Calculated properties

Task: estimate the HSEsol result for cubic scandium oxide (space group #206).
Answer: atomic volume 11.6 Å³/atom
Measurements on it find a volume of 11.92 Å³/atom (diffraction).

Task: estimate the GGA-PBEsol result for rhombohedral perovskite cesium germanium chloride.
Answer: atomic volume 30.4 Å³/atom

Task: estimate the r2SCAN+rVV10 result for tetragonal dimolybdenum nitride.
Answer: atomic volume 11.9 Å³/atom
When it is measured, the volume is 11.76 Å³/atom (diffraction).

Q: What does PBE0 give for cuprous chromite (space group #166)?
A: The atomic volume is 10.9 Å³/atom.
Experiment gives it a volume of 10.91 Å³/atom (diffraction).

Q: What does vdW-DF-cx give for long-period superstructure epsilon-Cu3Sn?
A: The atomic volume is 14.0 Å³/atom.
In the lab, it shows a volume of 14.29 Å³/atom (293 K, diffraction).

Q: What does rev-vdW-DF2 give for theta-Fe4Al13?
A: The atomic volume is 14.2 Å³/atom.

Task: estimate the PET-MAD (a learned potential that was trained on r2SCAN), at its own relaxed structure and not DFT's result for FeB-type hafnium monosilicide.
Answer: atomic volume 16.9 Å³/atom
When it is measured, the volume is 16.97 Å³/atom (diffraction).

Q: What does LAK give for B1 lead telluride?
A: The atomic volume is 37.8 Å³/atom.
In the lab, PbTe (Fm-3m) shows a volume of 33.90 Å³/atom (diffraction).

Q: What does GGA-PBE give for TaFe2 (space group #194)?
A: The atomic volume is 13.0 Å³/atom.

Task: estimate the vdW-DF3-opt2 result for MnP-type NiSi (space group Pnma).
Answer: atomic volume 12.1 Å³/atom
When it is measured, the volume is 12.15 Å³/atom (diffraction).

Task: estimate the BEEF-vdW result for almandine (Fe3Al2Si3O12).
Answer: atomic volume 9.9 Å³/atom
When it is measured, the volume is 9.54 Å³/atom (100 K, diffraction).

Q: What does MS2 give for CsCl-type YCu?
A: The atomic volume is 20.6 Å³/atom.

Task: estimate the PBE0 result for niobium pentafluoride (space group #12) (remark: it relaxed far from the starting structure).
Answer: atomic volume 19.2 Å³/atom
When it is measured, the volume is 14.72 Å³/atom (diffraction).

Q: What does BEEF-vdW give for YbAgGe (space group #189)?
A: The atomic volume is 21.8 Å³/atom.
Experiment gives it a volume of 19.81 Å³/atom (diffraction).

Q: What does r²SCAN give for γ-CuTi-type ZrAg?
A: The atomic volume is 20.0 Å³/atom.
Experimentally, it has a volume of 19.85 Å³/atom (diffraction).

Q: What does GGA-PBE give for SnP2S6 (space group #146)?
A: The atomic volume is 27.2 Å³/atom.